DFT results

Compound; Symmetry; System; Theory; Remark; Result; expt.
orthorhombic Co3 Fe1 Ni3 Pt1; #25; -1.2% [010] uniaxial strain; DFT-PBEsol; -; "lattice constant a 2.547 Å; lattice constant b 7.990 Å; lattice constant c 4.386 Å; density 11.23 g/cm³; mean distance to the nearest neighbour 2.438 Å; shortest distance from Co to its first shell of neighbours 2.401 Å"; -
tetragonal As1 In1 N2; #115; -; DFT-PBEsol; -; "density of states within about 0.2 eV of the Fermi level 0.249 states/eV per atom; mean Fermi velocity 6.350 10⁵ m/s"; -
tetragonal Cl2 F4 Rb2 W1; #123; -; DFT-PBE; -; calculated band gap 0.00 eV; -
trigonal C1 Ge1 Si4; #156; -1% (0001) biaxial strain; GFN1-xTB (tight binding); -; "density of states within about 0.2 eV of the Fermi level 0.079 states/eV per atom; energy relative to the unstrained cell 2.147 meV/atom; mean in-plane stress, positive in tension -1.730 GPa"; -
rhombohedral LaAlO₃; #167; -; MACE-MPA-0 (machine-learned potential); -; volume 11.2 Å³/atom; volume = 10.85 Å³/atom (diffraction)
CdVN2; R-3m; -; MACE-MPA-0 (machine-learned potential); without LO-TO splitting; top optical phonon 482 cm-1; -
CdCl2-type NiCl₂; #166; -2% (0001) biaxial strain; vdW-DF-C09; -; volume 18.3 Å³/atom; unstrained NiCl2 (R-3m): volume = 20.31 Å³/atom (diffraction)
rhombohedral Li1 Na1 Nb1 O6 Ta1; #146; +2.4% [0001] uniaxial strain; DFT-PBE; -; volume 12.8 Å³/atom; -
cubic O6 Sn1 Sr2 Ti1; #225; +1% [110] uniaxial strain; DFT-PBEsol; doubtful; hole mass (harmonic mean over directions) 1.095 m_e; -
V2O2Se; I41md; at 3 GPa; DFT-PBEsol; -; change in volume -7.190 %; -
α-Ti; #194; -; DFT-r2SCAN; -; "density of states within about 0.2 eV of the Fermi level 0.898 states/eV per atom; mean Fermi velocity 3.168 10⁵ m/s"; -
normal spinel MnGa₂O₄; -; -3% [110] uniaxial strain; DFT-PBEsol; doubtful; hole mass (harmonic mean over directions) 3.509 m_e; -
Ag3In; P-3m1; -1.2% biaxial strain in the (0001) plane; DFT-r2SCAN; -; lowest optical phonon at the zone centre (negative if imaginary) 44.14 cm⁻¹; -
trigonal As1 In3 P1 Sb1; #156; -; LAK; -; energy of formation -0.37 eV/atom; -
Nb1 S1 Se1; -; free-standing 2D crystal, at the lattice parameters of MoSSe; DFT-PBE; -; "mean distance to the nearest neighbour 2.490 Å; height between the outermost atoms 3.343 Å; mean distance from the Nb site to its 6 nearest neighbours 2.514 Å"; -
orthorhombic Mo3 S8 W1; #25; at p = 4.5 GPa; PBE+D3(BJ); -; "lattice constant a 3.113 Å; lattice constant b 11.60 Å; lattice constant c 5.392 Å; density 6.213 g/cm³; mean distance to the nearest neighbour 2.386 Å; shortest distance from S to its first shell of neighbours 2.384 Å"; -
orthorhombic Au1 Sn2 Zn2; #37; -; DFT-PBE; -; longest distance from Au to its first shell of neighbours 2.886 Å; -
trigonal Bi2 Sb2 Sn1 Te7; #164; at p = 1.5 GPa; HSE06@PBE; doubtful: the step to a band edge, which was taken from another method's bands, may not hold here; calculated band gap 0.22 eV; -
monoclinic Co2 Cu1 Ga1 O4; #12; +2.4% biaxial strain parallel to (100), zero out-of-plane strain; DFT-PBE; -; density of states within about 0.2 eV of the Fermi level 0.254 states/eV per atom; -
monoclinic Ge4 N8 Si1 Zr1; #12; -; PET-OMat-S (machine-learned potential); without LO-TO splitting; top optical phonon 815 cm-1; -
hexagonal Mn2 Ta1; #194; +1.6% biaxial strain parallel to (0001), zero out-of-plane strain; CHGNet 0.3.0 (machine-learned potential); -; "energy relative to the unstrained cell 7.685 meV/atom; mean in-plane stress, positive in tension 5.662 GPa"; -
hexagonal Al3 Ga3 La2 Pd4; #191; -; DFT-PBE; -; volume 19.0 Å³/atom; -
cubic Ca2 Li1 O6 Os1; #225; -; DFT-PBE; -; energy of formation -1.95 eV/atom; -
orthorhombic Pd1 Si2 Ti1; #26; +1% (100) biaxial strain; DFT-PBEsol; -; "lattice constant a 3.682 Å; lattice constant b 4.814 Å; lattice constant c 6.607 Å; density 5.969 g/cm³; mean distance to the nearest neighbour 2.455 Å; shortest distance from Pd to its first shell of neighbours 2.446 Å"; -